DFT results

rhombohedral Ca1 F6 Tc1 (space group R3̄, no. 148) / DFT (PBEsol) / energy relative to the P312 structure -21.66 meV/atom
triclinic Au3 Br1 Cl2 Te6 (space group P1, no. 1) / hybrid DFT (HSE06) / volume 29.9 Å³ per atom
Nb10Pb7 (space group P-31m) / TM / formation energy 0.23 eV per atom
Zr2Sn3S4Se6 (space group P3m1) / DFT (LDA) (remark: doubtful: it includes the strain energy of another functional's geometry) / formation energy -0.88 eV per atom
tetragonal Al1 Ga2 In1 Sb4 (space group I4̄, no. 82) / DFT (PBEsol) / bulk modulus 50 GPa
trigonal Ag1 Au1 Ce2 Si2 (space group P3m1, no. 156), -3% [11̄00] uniaxial strain / DFT (PBEsol) / lattice constant a 4.229 Å / lattice constant c 8.023 Å / density 8.433 g/cm³ / mean distance to the nearest neighbour 2.666 Å / shortest distance from Au to its first shell of neighbours 2.448 Å / longest distance from Au to its first shell of neighbours 2.472 Å
Al5PSb4 (space group R3m) / hybrid DFT (HSE06) / calculated band gap 0.94 eV
Mg4CuPdGe2 (space group P-6m2) / WC / density of states within about 0.2 eV of the Fermi level 0.345 states/eV per atom
orthorhombic Si1 Zr1 (space group Cmmm, no. 65) / DFT (r2SCAN) / density of states within about 0.2 eV of the Fermi level 0.404 states/eV per atom / mean Fermi velocity 4.788 10⁵ m/s
tetragonal Cs2 F4 Mn1 (space group I4/mmm, no. 139) / DFT (LDA) (remark: not the ground state) / volume 18.0 Å³ per atom
orthorhombic As1 La4 P1 Te2 (space group Pmm2, no. 25), biaxial ε∥ = -1%, (001) plane / EV93 / density of states within about 0.2 eV of the Fermi level 0.391 states/eV per atom
orthorhombic Al1 Co3 Ta2 (space group Cmmm, no. 65) / DFT (PBEsol) / density of states within about 0.2 eV of the Fermi level 0.974 states/eV per atom
Sn3Pb3STe5 (space group Cm) / PET-OMat-S (machine-learned potential) / formation energy -0.36 eV per atom
trigonal Be3 S4 Te2 Zn3 (space group P3m1, no. 156), biaxial ε∥ = -1.5%, (0001) plane / PET-OMat-S (machine-learned potential) / volume 19.6 Å³ per atom
monoclinic Cr1 P1 S3 (space group C2/m, no. 12) / DFT (r2SCAN) / density of states within about 0.2 eV of the Fermi level 0.311 states/eV per atom / spin polarisation near the Fermi level 37.48 % / largest spin moment on one atom 3.111 μB
orthorhombic Ga1 Ir1 La1 Si1 (space group Cmcm, no. 63) / hybrid DFT (HSE06) / bulk modulus 112 GPa
tetragonal C1 Se2 (space group P4₂/mnm, no. 136), P = 2 GPa / rev-vdW-DF2 / volume 25.6 Å³ per atom
cubic Cu4 Ir1 Ti1 (space group F4̄3m, no. 216), (001) in-plane biaxial strain of +2.4%, no out-of-plane cell relaxation / DFT (r2SCAN) / mean distance to the nearest neighbour 2.520 Å / shortest distance from Cu to its first shell of neighbours 2.388 Å / longest distance from Cu to its first shell of neighbours 2.422 Å
laitakarite (Bi₄Se₃) (space group R3̄m, no. 166), +2.4% [0001] uniaxial strain / r2SCAN+D4+SOC / energy relative to the unstrained cell 1.456 meV/atom / uniaxial stress, positive in tension 0.613 GPa
cubic Laves phase YCo₂ / DFT (LDA) / calculated band gap 0.00 eV [measured: band gap 0 eV (a metal, no gap)]
rhombohedral Hf1 La1 P2 (space group R3̄m, no. 166) / PET-MAD-S 1.6 (machine-learned potential) / bulk modulus 98 GPa
hexagonal C1 Ni3 (space group P6₃22, no. 182), biaxial ε∥ = +0.75%, (101̄0) plane / DFT (LDA) / density of states within about 0.2 eV of the Fermi level 0.647 states/eV per atom
rhombohedral Cu1 F6 Y1 (space group R3̄, no. 148) / LDA+U+SOC / largest spin moment on one atom 1.177 μB / largest orbital moment on one atom, in size 0.129 μB
monoclinic Li2 Mg1 S2 Se2 Si1 (space group Pm, no. 6), ordered Pm structure with 58% unlike-atom pairs / AK13 / calculated band gap 4.11 eV